At the PBE+D3(BJ) level, ordered In$_{0.75}$Ga$_{0.25}$Se$_{0.5}$S$_{0.5}$ (P3m1, #156) ((0001)-plane biaxial strain: +3%) shows a lattice strain Δd/d$_{0}$ of the (0001) planes of -2.123 %. At the r2SCAN+D4 level, Er (Fm-3m) shows a magnetic moment per atom of 2.8 μB per atom. Experimentally, Er (P63/mmc) has a saturation moment per atom of 9 μB. At the PET-OMat-S (machine-learned potential) level, BaZrNi$_{10}$ (P6/mmm, #191) shows an elastic constant C$_{44}$ of 61.15 GPa. According to GGA-PBE, Ba$_{3}$W$_{2}$O$_{9}$ (R$\bar{3}$c, #167) has a theoretical band gap E$_{g}$ of 3.4 eV. At the DFT-LDA level, AgCrSe2 (R-3m) shows a magnetic moment per atom of 0.8 μB per atom. Experimentally, AgCrSe2 (hexagonal delafossite-type, polar R3m) has a saturation moment per atom of 0.7 μB (single crystal, in a saturating field, pulsed-field magnetization). According to GGA-PBE, tetrataenite (NiFe) (+0.5% uniaxial deformation along [100]) has a magnetic moment per atom of 1.6 μB per atom. In the lab, unstrained Fe0.5Ni0.5 (alloy, Fm-3m) shows a saturation moment per atom of 1.69 μB (experimental value quoted from Swartzendruber et al.). At the PET-MAD-S 1.6 (machine-learned potential) level, ordered ZnGe$_{0.5}$Si$_{0.5}$N$_{2}$ (Pc, #7) shows a G$_{VRH}$ of 112.2 GPa and a Young's modulus (Voigt–Reuss–Hill average) of 281.3 GPa. At the GGA-PBE level, V$_{2}$RuCoSi$_{2}$ (Pmn2$_{1}$, #31) (under +3.6% shear between [010] and [001]) shows an average distance from each atom to its closest neighbor of 2.381 angstrom, a shortest bond length from V to its first coordination sphere of 2.523 angstrom and a distance from vanadium to the furthest atom in its first coordination sphere of 2.922 angstrom. At the GGA-PBE level, In2GaAlSb4 (Cm) shows a unit-cell parameter a of 15.05 angstrom, a lattice constant b of 4.542 angstrom, a lattice constant c of 7.880 angstrom, a theoretical density of 5.090 g cm⁻³, an average distance from each atom to its closest neighbor of 2.739 angstrom and an interaxial angle β in the conventional cell of 99.97 degrees. According to PBE0, Ge$_{2}$SiN$_{4}$ (R3m, #160) has a theoretical band gap E$_{g}$ of 3.9 eV. According to HSE06@PBE, ordered Cs$_{0.5}$Rb$_{0.5}$SrCl$_{3}$ (Amm2, #38) (under biaxial strain of +1% in the (001) plane, other dimensions fixed) has a theoretical min. direct gap of 6.550 eV. At the DFT-LDA level, MnVS$_{4}$ (P$\bar{6}$m2, #187) shows a density of electronic states g(E) within roughly 0.2 eV on either side of the Fermi level of 0.728 states/eV per atom, an electron spin polarization in an energy window around E$_{F}$ of 35.51 % and a max. atomic spin moment m$_{s}$ of 1.233 μ_B. At the PET-MAD-S 1.6+D3(BJ) (machine-learned potential) level, gallium(III) phosphide (P6$_{3}$mc, #186) (lattice fixed to that of GaAs) shows a G$_{VRH}$ of 45.65 GPa, a Young's modulus (Voigt–Reuss–Hill average) of 104.6 GPa, an elastic constant C$_{11}$ of 115.6 GPa, an elastic constant C$_{12}$ of 22.99 GPa, an elastic constant C$_{13}$ of 9.14 GPa and an elastic constant C$_{33}$ of 129.2 GPa. Measurements on unstrained GaP (F-43m) find a shear modulus of 56.5 GPa and a Young's modulus of 140 GPa. According to r²SCAN, MnNiAs$_{2}$ (P$\bar{3}$m1, #164) (remark: not the ground state; doubtful: it includes the strain energy of another functional's geometry) has a formation enthalpy of -0.3 eV per atom. According to SevenNet-0 (machine-learned potential), beta-gallia (C2/m, #12) has a formation enthalpy of -1.9 eV per atom. When it is measured, the formation enthalpy is -1089.1 kJ/mol (monoclinic, 298 K). At the GW (G0W0@PBE) level, NaGeI$_{3}$ (R3m, #160) shows a theoretical min. direct gap of 1.788 eV. According to rev-vdW-DF2, SbSI (P21/m) (-0.5% uniaxial strain along [100]) has a V/N of 33 Å³ per atom. As measured, unstrained SbSI (Pnma) has a volume of 29.49 Å³/atom (diffraction). According to GGA-PBE, high-temperature clinoenstatite (MgSiO3) (C2/c) (+1.5% biaxial strain in the (001) plane, other dimensions held) has an orientationally averaged effective hole mass (harmonic average) of 3.682 m_0, an E$_{strained}$ − E$_{unstrained}$ of 3.292 meV/atom and a direction-averaged in-plane stress σ$_{ip}$ (positive for tension) of 3.030 GPa. At the MACE-MPA-0 (machine-learned potential) level, B1 indium(III) nitride shows a formation enthalpy of 0.3 eV per atom. In the lab, InN (P63mc) shows a formation enthalpy of -17 kJ/mol. At the GGA-PBEsol level, Pb$_{3}$Si$_{3}$CGe$_{5}$ (P3m1, #156) (lattice fixed to that of Sn$_{3}$Si$_{3}$CGe$_{5}$) shows a theoretical band gap E$_{g}$ of 0.0 eV. At the SevenNet-l3i5 (machine-learned potential) level, F6RuTl3 (Fm-3m) shows a lowest optical phonon frequency at Γ (imaginary shown as negative) of -79.41 cm⁻¹. According to PET-OMat-S (machine-learned potential), Al$_{6}$PAs$_{2}$Sb$_{3}$ (P3m1, #156) ((0001)-plane biaxial strain: +2.25%) has a lowest optical phonon frequency at Γ (imaginary shown as negative) of 36.79 cm⁻¹. At the GGA-PBEsol level, 4H-SiC (P63mc) (+1% biaxial strain in the (10-10) plane, other dimensions held) shows an E$_{strained}$ − E$_{unstrained}$ of 3.601 meV/atom and a direction-averaged in-plane stress σ$_{ip}$ (positive for tension) of 5.549 GPa. At the GGA-PBEsol level, ordered Sn$_{0.125}$Si$_{0.875}$C (R3m, #160) shows a lowest optical phonon frequency at Γ (imaginary shown as negative) of 76.66 cm⁻¹. At the GGA-PBE level, AuIn (Pm$\bar{3}$m, #221) (remark: doubtful) shows a Fermi velocity averaged over the Fermi surface of 10.11 10⁵ m/s. According to GLLB-SC, hafnium(IV) chloride (P2/c, #13) (+1% axial strain along [001] at fixed cross-section) has a theoretical min. direct gap of 6.312 eV. According to PET-OMat-S (machine-learned potential), Zr$_{3}$CN (R3c, #161) has a V/N of 15 Å³ per atom. According to PBE+D3(BJ), 1T-TaS2 (P-3m1) has a formation enthalpy of -1.2 eV per atom. Experiment gives TaS2 (hexagonal) a formation enthalpy of -354 kJ/mol (298 K). According to SevenNet-l3i5 (machine-learned potential), AlCu (P$\bar{6}$m2, #187) (under biaxial strain of +2.4% in the (0001) plane, other dimensions fixed) has an E$_{strained}$ − E$_{unstrained}$ of 11.77 meV/atom and a direction-averaged in-plane stress σ$_{ip}$ (positive for tension) of 5.388 GPa. According to rev-vdW-DF2, manganese thiophosphate (C2/m, #12) (-0.75% uniaxial deformation along [010]) has a unit-cell parameter a of 6.007 angstrom, a lattice constant b of 10.32 angstrom, a lattice constant c of 6.706 angstrom, a theoretical density of 3.047 g cm⁻³, an average distance from each atom to its closest neighbor of 2.147 angstrom and a shortest bond length from P to its first coordination sphere of 2.042 angstrom. In the lab, MnPS3 (monoclinic layered, C2/m) shows a = 6.077, b = 10.55, c = 6.805 Å (powder XRD, on the paper's own axes). According to GGA-PBEsol, GaAl$_{6}$As$_{5}$Sb$_{2}$ (R3m, #160) ((0001)-plane biaxial strain: -1.6%) has an E$_{strained}$ − E$_{unstrained}$ of 5.718 meV/atom and a direction-averaged in-plane stress σ$_{ip}$ (positive for tension) of -2.349 GPa. At the GGA-PBE level, BaAl2SnO6 (P4/mmm) shows a theoretical density of 6.100 g cm⁻³, an average distance from each atom to its closest neighbor of 2.032 angstrom, a unit-cell parameter a of 3.845 angstrom, a lattice constant c of 7.474 angstrom and a ⟨d$_{NN}$⟩ (Sn site, 12-fold coordination) of 2.593 angstrom.